{"compound": "SrMoO4", "space_group": "I41/amd", "method": "HSEsol", "calculated smallest direct gap [eV]": 5.378}
{"compound": "monoclinic Ge2S3", "space_group": "C2/m, No. 12", "method": "optB86b-vdW", "volume [Å³/atom]": 19}
{"compound": "rhombohedral AlSiSe", "space_group": "R-3m, No. 166", "method": "rVV10", "calculated smallest direct gap [eV]": 1.249}
{"compound": "tetragonal Ti2TaNbGe2", "space_group": "P-4m2, No. 115", "method": "PET-MAD-S 1.6 (machine-learned potential)", "energy of formation [eV/atom]": -0.5}
{"compound": "tetragonal Pd8TeS", "space_group": "P-4, No. 81", "system": "-1.6% biaxial strain in the (001) plane", "method": "HSE06", "volume [Å³/atom]": 16}
{"compound": "hexagonal YZr2B6", "space_group": "P6/mmm, No. 191", "method": "PBEsol", "energy of formation [eV/atom]": -0.9}
{"compound": "triclinic MgInAlSe3S", "space_group": "P1, No. 1", "method": "r2SCAN", "volume [Å³/atom]": 27}
{"compound": "cubic W3Ga", "space_group": "Pm-3n, No. 223", "method": "LDA", "density of states within about 0.2 eV of the Fermi level [states/eV per atom]": 0.371}
{"compound": "tetragonal Mg3Zr4Al", "space_group": "P4/mmm, No. 123", "method": "rSCAN", "energy of formation [eV/atom]": 0.0}
{"compound": "tetragonal HfAg2", "space_group": "P4/nmm, No. 129", "system": "at 5 GPa", "method": "HSE06", "density of states within about 0.2 eV of the Fermi level [states/eV per atom]": 0.215}
{"compound": "face-centered cubic Au", "system": "-3% uniaxial strain along [001]", "method": "r2SCAN+SOC", "remark": "doubtful: the k-mesh, or the interpolation on it, may be too coarse", "energy relative to the unstrained cell [meV/atom]": -0.366, "uniaxial stress, positive in tension [GPa]": -0.538}
{"compound": "trigonal SnGeSi4", "space_group": "P3m1, No. 156", "method": "PET-OMAD-S (machine-learned potential)", "bulk modulus [GPa]": 72}
{"compound": "AgCo4Sn", "space_group": "F-43m", "method": "PBEsol+DMFT", "largest lasting moment of a d shell in the paramagnet [μB]": 0.739, "largest instantaneous moment of a d shell [μB]": 1.559, "mass enhancement of the quasiparticles": 2.316}
{"compound": "stranskiite (CuZn2As2O8)", "method": "HSE06", "net moment [μB/atom]": 0.1}
{"compound": "Ga2Se2Te", "space_group": "C2/m", "method": "WC", "volume [Å³/atom]": 24, "lab value": "Ga2Se2Te (I41md): volume = 28.26 Å³/atom (diffraction)"}
{"compound": "rhombohedral GaAl5N5Sb", "space_group": "R3, No. 146", "method": "PET-OMAD-S (machine-learned potential)", "remark": "without LO-TO splitting", "top optical phonon [cm-1]": 684}
{"compound": "rhombohedral RbOsF6", "space_group": "R-3m, No. 166", "method": "PBEsol", "remark": "doubtful", "hole mass (harmonic mean over directions) [m_e]": 7.334}
{"compound": "monoclinic Sr2BiSbO6", "space_group": "C2/m, No. 12", "method": "PBEsol", "elastic Debye temperature [K]": 355.5}
{"compound": "monoclinic LiAuF4", "space_group": "C2/m, No. 12", "method": "r2SCAN", "volume [Å³/atom]": 13, "lab value": "LiAuF4 (C2/c): volume = 12.22 Å³/atom (diffraction)"}
{"compound": "orthorhombic Hf2ZrTiN4", "space_group": "Pmmm, No. 47", "method": "MACE-MPA-0 (machine-learned potential)", "energy of formation [eV/atom]": -1.8}
{"compound": "monoclinic Au3BiSe4", "space_group": "C2/m, No. 12", "method": "PBEsol", "lowest optical phonon at the zone centre (negative if imaginary) [cm⁻¹]": -73.07}
{"compound": "orthorhombic Rb2LiBi", "space_group": "Cmcm, No. 63", "system": "+1% biaxial strain in the (001) plane", "method": "vdW-DF-C09", "volume [Å³/atom]": 40}
{"compound": "MgYSiGe2", "space_group": "P3m1", "method": "HSE06", "remark": "without LO-TO splitting", "top optical phonon [cm-1]": 301}
{"compound": "Ni2CoIn3", "space_group": "Cmmm", "system": "on the lattice of Ni2AuIn3", "method": "PBEsol", "density of states within about 0.2 eV of the Fermi level [states/eV per atom]": 1.024, "spin polarisation near the Fermi level [%]": -41.73, "largest spin moment on one atom [μB]": 0.671, "Drude plasma energy (mean over directions) [eV]": 3.970, "resistivity times mean free path, ρλ (mean over directions) [10⁻¹⁶ Ω m²]": 13.18}
{"compound": "monoclinic Cs3Rb5S4", "space_group": "Pm, No. 6", "method": "HSE06", "energy of formation [eV/atom]": -1.1}
{"compound": "rhombohedral In2PAs", "space_group": "R3m, No. 160", "method": "r2SCAN", "volume [Å³/atom]": 27}
{"compound": "cubic WSi", "space_group": "P213, No. 198", "method": "HSE06", "remark": "without LO-TO splitting", "top optical phonon [cm-1]": 449}
{"compound": "tetragonal K2Mg2SbBi", "space_group": "P4mm, No. 99", "method": "r2SCAN", "density [g/cm³]": 3.868, "mean distance to the nearest neighbour [Å]": 3.179, "lattice constant a [Å]": 4.856, "lattice constant c [Å]": 8.332, "mean distance from the K site to its 13 nearest neighbours [Å]": 3.883}
{"compound": "monoclinic SnGe2Pb2", "space_group": "Cm, No. 8", "method": "r2SCAN", "volume [Å³/atom]": 32}
{"compound": "rhombohedral InGeTe2", "space_group": "R-3m, No. 166", "system": "-1.5% biaxial strain in the (0001) plane", "method": "HSE06", "remark": "doubtful", "energy relative to the unstrained cell [meV/atom]": 3.147}
{"compound": "orthorhombic Mo2Ru3Ag2Rh", "space_group": "Amm2, No. 38", "system": "on the lattice of Mo2Ru3Ir2Rh", "method": "PBEsol", "calculated band gap [eV]": 0.0}
{"compound": "cubic Ba2LaFeO6", "space_group": "Fm-3m, No. 225", "method": "SevenNet-0 (machine-learned potential)", "remark": "not the ground state", "bulk modulus [GPa]": 98}